Simulation summary

r2SCAN+rVV10 gives V3S [I-42m, #121] a calculated bandgap of 0.00 eV. DFT (r2SCAN) predicts that Mg9Pd2Pb [P4/mmm, #123] has a V/N of 20.6 A^3/atom. DFT (r2SCAN) predicts that Na3Al(PO4)2 [C2/c, #15] has a calculated bandgap of 6.12 eV. DFT (r2SCAN) predicts that NaScF4 [Cc, #9] has a total magnetic moment per atom of 0.00 Bohr magnetons per atom. DFT (r2SCAN) gives NaAlO2 [Pna2_1, #33] (remark: without LO-TO splitting) a highest phonon wavenumber at q = 0 (without LO–TO splitting) of 876 cm⁻¹. r2SCAN+D4 predicts that AlOCl [Pca2_1, #29] has a calculated bandgap of 4.84 eV. hybrid DFT (HSE06) predicts that Be2ZnAs2 [P-3m1, #164] has a calculated bandgap of 0.00 eV. full matrix elements in PBEsol, on HSE06's bands predicts that chalcopyrite CuAlS2 (carriers: electrons) has an electron mobility calculated with full electron–phonon matrix elements of 350 cm²/(V s). r2SCAN+D4 predicts that W2Mo3Se2S8 [P3m1, #156] has a mh* along the lightest direction of 0.59 m_0, a largest principal effective mass of holes of 4.50 m_0, a VB1–VB2 splitting at the VBM of 0.16 eV and an avg. intralayer hole eff. mass of 0.59 m_0. DFT (PBEsol) predicts that Ba2RhO4 [I4/mmm, #139] (wavelength: 633, thickness: 200) has a reflectance difference between polarizations at 633 nm of 4 points. r2SCAN+rVV10 gives Cs2MgGeBr6 [P6_3mc, #186] an E_form of -1.55 eV per atom. When Tl4V2O7 (P-3m1) is measured, the volume is 18.17 Å³/atom (293 K, diffraction). r2SCAN+rVV10 predicts that Tl4V2O7 [R-3m, #166] has a V/N of 22.0 A^3/atom.